Formula	Space group	Case	Theory	Remark	Result	experimental value
tetragonal Ti2C	I41/amd	substitutional Sn on the Ti site (Sn_Ti), 1-in-16 replacement	r²SCAN-L	-	density of states within about 0.4 eV of the Fermi level 0.561 states/eV per atom	-
tetragonal Ag4CaSr3	P4/mmm	-	r²SCAN-L	-	density of states within about 0.4 eV of the Fermi level 0.709 states/eV per atom	-
Hf2ZrIr9	P4/mmm	-	SOGGA	-	density of states within about 0.4 eV of the Fermi level 0.716 states/eV per atom	-
monoclinic PbSnPd4YMg	C2/m	-	BEEF-vdW	-	density of states within about 0.4 eV of the Fermi level 0.429 states/eV per atom	-
Ni3Sn2Sb2	P1	neutral Ni-on-Sb antisite (5-fold site), 35-atom cell	DFT (r2SCAN)	-	density of states within about 0.4 eV of the Fermi level 0.454 states/eV per atom	-
orthorhombic RhMg2Sr	Cmcm	-	DFT (PBEsol)	-	density of states within about 0.4 eV of the Fermi level 0.511 states/eV per atom	-
orthorhombic Ni5PtPd2	Cmmm	-	mBEEF	-	density of states within about 0.4 eV of the Fermi level 1.006 states/eV per atom; spin polarisation near the Fermi level -67.01 %; largest spin moment on one atom 0.916 μB	-
tetragonal Cu3Pt2Mo3	P-4m2	neutral Mo on the Cu site (Mo_Cu) (next to 4 Cu, 4 Mo and 4 Pt), 32 atoms per supercell	hybrid DFT (HSE06)	-	density of states within about 0.4 eV of the Fermi level 0.414 states/eV per atom	-
Zr5Si2As	Fmmm	-	DFT (r2SCAN)	-	density of states within about 0.4 eV of the Fermi level 0.776 states/eV per atom	-
D03 GaFe3	-	-	DFT (PBEsol)	-	density of states within about 0.4 eV of the Fermi level 0.995 states/eV per atom; spin polarisation near the Fermi level -24.28 %; largest spin moment on one atom 2.410 μB	ordered moment 2.5 μB (for Fe)
monoclinic Cd6S5Se	P2/m	neutral Cd self-interstitial (Cd_i), 48 atoms per supercell	DFT (PBEsol)	-	density of states within about 0.4 eV of the Fermi level 0.077 states/eV per atom	-
hexagonal GaPdLa	P-6m2	substitutional Al on the Ga site (Al_Ga), 1-in-12 replacement	DFT (r2SCAN)	-	density of states within about 0.4 eV of the Fermi level 0.715 states/eV per atom	-
trigonal Hf4S4SeTe3	P3m1	substitutional Br on the S site (Br_S) (site 2 of 4), 1-in-12 replacement	r²SCAN+D3(BJ)	-	density of states within about 0.4 eV of the Fermi level 0.300 states/eV per atom	-
orthorhombic ZnPt3Ca2Si4	C222	substitutional Sb on the Si site (Sb_Si) (site 1 of 3), 1-in-12 replacement	vdW-DF-C09	-	density of states within about 0.4 eV of the Fermi level 0.388 states/eV per atom	-
monoclinic Al3Au7La2	P2/m	neutral Au-site vacancy (V_Au) (site 5 of 5), 24 atoms per supercell	DFT (r2SCAN)	-	density of states within about 0.4 eV of the Fermi level 0.459 states/eV per atom	-
monoclinic Al3Cu8Ni	C2	substitutional Li on the Cu site (Li_Cu) (site 5 of 5), 1-in-32 replacement	vdW-DF2	-	density of states within about 0.4 eV of the Fermi level 0.337 states/eV per atom	-
tetragonal Au4NiMg2	I4/mmm	neutral Ni-site vacancy (V_Ni), 28 atoms per supercell	DFT (PBEsol)	-	density of states within about 0.4 eV of the Fermi level 0.362 states/eV per atom	-
cubic IrCr4Mo	F-43m	neutral Ir on the Cr site (Ir_Cr), 24 atoms per supercell	SCAN	-	density of states within about 0.4 eV of the Fermi level 0.844 states/eV per atom	-
tetragonal Ga3ZnLa	I4mm	neutral La on the Zn site (La_Zn), 25 atoms per supercell	DFT (PBEsol)	-	density of states within about 0.4 eV of the Fermi level 0.365 states/eV per atom	-
trigonal PtNbHfS6	P3m1	neutral S on the Hf site (S_Hf), 36 atoms per supercell	r²SCAN+D3(BJ)-ATM+SOC	-	density of states within about 0.4 eV of the Fermi level 0.222 states/eV per atom	-
tetragonal PdCo2Si2	P4/mbm	-	hybrid DFT (HSE06)	-	density of states within about 0.4 eV of the Fermi level 0.363 states/eV per atom	-
rhombohedral AlFeRu2	R-3m	substitutional Mn on the Ru site (Mn_Ru), 1-in-16 replacement	DFT (LDA)	-	density of states within about 0.4 eV of the Fermi level 0.916 states/eV per atom; spin polarisation near the Fermi level 1.34 %; net spin moment of the cell 0.481 μB; largest spin moment on one atom 2.551 μB	-
hexagonal Sn3Y10As3	P-62m	-	AM05	-	density of states within about 0.4 eV of the Fermi level 0.750 states/eV per atom	-
hexagonal GaRh3CaGe	P-6m2	substitutional Cu on the Ga site (Cu_Ga), 1-in-6 replacement	HSEsol	-	density of states within about 0.4 eV of the Fermi level 0.345 states/eV per atom	-
TiTaAlN	P-6m2	neutral N vacancy, 32-atom cell	DFT (PBEsol)	-	density of states within about 0.4 eV of the Fermi level 0.448 states/eV per atom	-
orthorhombic NiNb2Si2	Immm	-	DFT (LDA)	-	density of states within about 0.4 eV of the Fermi level 0.345 states/eV per atom	-
cubic RhTa3	Pm-3n	neutral Rh-site vacancy (V_Rh), 32 atoms per supercell	DFT (PBEsol)	-	density of states within about 0.4 eV of the Fermi level 0.763 states/eV per atom	-
orthorhombic Pd2Nb	Immm	substitutional Zn on the Pd site (Zn_Pd), 1-in-18 replacement	optB88-vdW	-	density of states within about 0.4 eV of the Fermi level 0.619 states/eV per atom	-
tetragonal Al3Ti	I4/mmm	substitutional Bi on the Ti site (Bi_Ti) (site 2 of 2), 25% Bi doping	LAK	-	density of states within about 0.4 eV of the Fermi level 0.332 states/eV per atom	-
tetragonal In2ZnZr3	P4/mmm	substitutional Pb on the In site (Pb_In), 1-in-18 replacement	DFT (PBEsol)	-	density of states within about 0.4 eV of the Fermi level 0.766 states/eV per atom	-
tetragonal RhIrFeV	I-4m2	substitutional Al on the Fe site (Al_Fe), 1-in-8 replacement	DFT (r2SCAN)	doubtful	density of states within about 0.4 eV of the Fermi level 0.700 states/eV per atom; spin polarisation near the Fermi level -0.11 %; net spin moment of the cell 2.953 μB; largest spin moment on one atom 3.185 μB	-
tetragonal Al2RhTa	P4/mmm	substitutional Hf on the Ta site (Hf_Ta), 1-in-8 replacement	DFT (PBEsol)	-	density of states within about 0.4 eV of the Fermi level 0.327 states/eV per atom	-